Formula & Symmetry & System & Method & Remark & Result & experimental value \\
\hline
La$_{3}$Mn$_{2}$Sb$_{3}$O$_{14}$ & R$\bar{3}$m, #166 & Ga-for-Mn substitution (8-fold site), on 1 of 4 sublattice sites & r2SCAN & - & lattice constant a 7.578 Å; c-axis lattice parameter 17.77 Å; average bond length at the dopant site (2 nearest neighbors) 1.987 Å; lattice volume change on a per-atom basis 0.309 % & - \\
TiMo$_{6}$(100) & Fmmm, #69 & 4.7-Å-thick slab & HSE06 & - & theoretical band gap 0.00 eV & - \\
VPd$_{2}$NiGe$_{2}$(001) & P$\bar{4}$m2, #115 & 19.9-Å-thick slab & PBEsol & - & magnetic moment 0.35 μ_B/atom & - \\
CoPdNi$_{2}$(11$\bar{2}$0) & P$\bar{6}$m2, #187 & 5.1-Å-thick slab & vdW-DF-C09 & - & magnetic moment 0.87 μ_B/atom & - \\
MgTi$_{4}$S$_{8}$ & R$\bar{3}$m, #166 & Se-for-S substitution (4-fold site), Se doping level: 12.5% & LDA & - & average DOS within approximately ±0.4 eV of the Fermi level 0.442 states/eV per atom & - \\
MoV4SSe9 & R3m & neutral Se vacancy (site 3 of 9), 45-atom cell & HSE06+D3(BJ) & - & total magnetic moment per cell 14.01 μ_B; largest local spin magnetic moment μ$_{spin}$ 1.887 μ_B & - \\
ZrSe$_{2}$Cl$_{2}$ & C2/m, #12 & isolated sheet, 2 monolayers & r²SCAN+D3(BJ) & - & valence band maximum below the vacuum level 6.02 eV & - \\
Cd5OS4 & I-4m2 & (100) surface, 6.1 Å film & PBEsol & doubtful: the cells may differ in a second way, such as a distortion that only some of them made, so their differences needn't come from the stated change & valence band maximum below the vacuum level 5.59 eV & - \\
LaNi$_{2}$Ga & R$\bar{3}$m, #166 & - & r²SCAN+rVV10 & - & average DOS within approximately ±0.2 eV of the Fermi level 0.676 states/eV per atom; avg. Fermi velocity v$_{F}$ 4.111 10⁵ m/s & - \\
GeI2 & R-3m & sheet, 2 layers & rVV10 & - & electron effective mass m* 0.22 m_0 & - \\
Sc4PtCu2Ga & R-3m & W substituting for Sc (14-fold site), 1 in 16 & r2SCAN & - & substitution energy E$_{sub}$ 2.87 eV & - \\
Y2Pd2Cu3 & C2/m & (100) surface, 13.3 Å film & PET-MAD-S 1.6 (machine-learned potential) & - & surface energy σ 1.30 J m⁻² & - \\
HfTiTe$_{6}$ & P1, #1 & - & HSE06+D3(BJ) & doubtful: it includes the strain energy of another functional's geometry & ΔH$_{mix}$ relative to HfTe$_{3}$ (P21/m) and TiTe$_{3}$ (P21/m) 6.601 meV atom⁻¹ & - \\
Ni$_{2}$BiS & Pmma, #51 & isolated sheet, 2 monolayers & PBEsol+DMFT & - & long-time d-shell moment in the paramagnet (maximum over sites) 0.069 μ_B; instantaneous d-shell moment (maximum over sites) 0.994 μ_B; quasiparticle mass enhancement 1.234 & - \\
FePtNi$_{2}$(100) & I4/mmm, #139 & 5.5-Å-thick slab & r2SCAN & doubtful: it includes the strain energy of another functional's geometry & surface energy σ 2.37 J m⁻² & - \\
TiRh$_{2}$Pd & P4/mmm, #123 & neutral Ti-on-Pd antisite, cell size N$_{atoms}$ = 32 & r2SCAN & - & mean outward displacement of first-shell atoms from the defect site 0.004 Å; displacement d$_{max}$ of the most displaced host atom 0.122 Å & - \\
monoclinic WO$_{3}$ & P2$_{1}$/c, #14 & - & r2SCAN & - & lattice constant a 7.621 Å; lattice constant b 7.396 Å; c-axis lattice parameter 10.69 Å; β angle of the conventional unit cell 134.4 deg & a = 7.297, b = 7.528, c = 7.68 Å (monoclinic, powder, P21/n setting, XRD Rietveld refinement, on the paper's own axes) \\
Cs$_{2}$K$_{2}$HgSb$_{2}$(11$\bar{2}$0) & R$\bar{3}$m, #166 & 6.1-Å-thick slab & PBEsol & - & valence band maximum below the vacuum level 2.40 eV & - \\
CrSeI & Pmmn, #59 & isolated sheet, 3 monolayers & PBEsol+DMFT & - & long-time d-shell moment in the paramagnet (maximum over sites) 3.278 μ_B; instantaneous d-shell moment (maximum over sites) 3.474 μ_B & - \\
PbReF6 & R-3 & - & BEEF-vdW & - & largest local spin magnetic moment μ$_{spin}$ 2.445 μ_B & - \\
LaH2Cl & R-3m & sheet, 2 layers & HISS & - & theoretical minimum direct band gap 3.972 eV; directional harmonic mean hole mass ⟨1/m$_{h}$*⟩⁻¹ 0.280 m_0 & - \\
K2Na2Ag2SbBi & Pm & - & SevenNet-l3i5 (machine-learned potential) & - & compression modulus 17 GPa & - \\
Pd$_{5}$Ag$_{2}$(110) & C2/c, #15 & 9.0-Å-thick slab & r²SCAN+rVV10 & - & average DOS within approximately ±0.2 eV of the Fermi level 1.253 states/eV per atom & - \\
YHfP2 & R-3m & (11-20) surface, 3.8 Å film & PBEsol & doubtful & average DOS within approximately ±0.2 eV of the Fermi level 0.495 states/eV per atom & - \\